DFT results

W4IrPt3 (Fmm2), +1.6% uniaxial strain along [010]
functional: PET-OMat-S (machine-learned potential)
V/N: 16 Å^3/atom

HfSc5Ru8In2 (P2/m)
functional: DFT (LDA)
near-Fermi-level density of states (DOS, window half-width ≈ 0.4 eV): 0.855 states/eV per atom

Fe3As (P63/mmc), spins 120° order
functional: DFT-PBEsol
remark: doubtful
energy referenced to the calculation started from parallel spins: 136.5 meV per Fe atom

VZr5C6 (C2/m)
functional: DFT-PBEsol
ΔEf: -0.8 eV per atom

Cs4Ag2AsBi (Amm2)
functional: CAM-B3LYP
computed minimum direct band gap: 3.743 eV

cubic Ag4HF3 (Pm-3m, #221)
functional: DFT-HSE06
D_calc: 6.885 g cm⁻³
mean distance to the closest neighbouring atom: 2.453 Å
lattice constant a: 4.906 Å
⟨d⟩ from the Ag site to its 6 NNs: 2.453 Å

hexagonal Hf2RuAl3 (P6_3/mmc, #194), +3.6% [11-20] uniaxial strain, lateral dimensions fixed
functional: DFT-HSE06
computed bandgap: 0.0 eV

tetragonal MgY2SiN4 (I-42m, #121)
functional: DFT-HSE06
computed bandgap: 2.4 eV

tetragonal V7Co (I4/mmm, #139)
functional: optB88-vdW
V/N: 13 Å^3/atom

tetragonal HfCr4Zn3 (P4/mmm, #123)
functional: PET-OMat-S (machine-learned potential)
remark: not the ground state
lowest Γ-point phonon frequency excluding acoustic modes (imaginary reported as negative): 76.19 1/cm

hexagonal NaPuCO5 (P6_3/mmc, #194), biaxially strained by +3.6% in the (11-20) plane, cell otherwise fixed
functional: PET-OMat-S (machine-learned potential)
strain energy: 7.980 meV per atom
average in-plane stress (tensile positive): 2.331 GPa

tetragonal Cr4IrCoSi2 (P-4m2, #115)
functional: PBEsol+SOC
remark: doubtful
near-Fermi-level density of states (DOS, window half-width ≈ 0.2 eV): 0.810 states/eV per atom
maximum local spin moment: 1.881 μB
largest magnitude of the atomic orbital moment μL: 0.067 μB

monoclinic SiS2 (C2, #5)
functional: DFT-HSE06
V/N: 28 Å^3/atom
experiment: SiS2 (I-42d): volume 21.34 Å³/atom (diffraction)

Mg3Lu4Al (P4/mmm)
functional: AM05
near-Fermi-level density of states (DOS, window half-width ≈ 0.2 eV): 0.825 states/eV per atom

tetragonal V4TaIr5 (P4/mmm, #123)
functional: TM
computed bandgap: 0.0 eV

trigonal MgCdZn4O6 (P3, #143), -3% (0001) biaxial strain
functional: DFT-HSE06
lattice constant a: 5.581 Å
unit-cell edge length c: 5.446 Å
D_calc: 5.586 g cm⁻³
mean distance to the closest neighbouring atom: 1.969 Å
shortest O–X distance (X in the first shell): 1.922 Å
maximum distance from O to its first-shell neighbors: 2.202 Å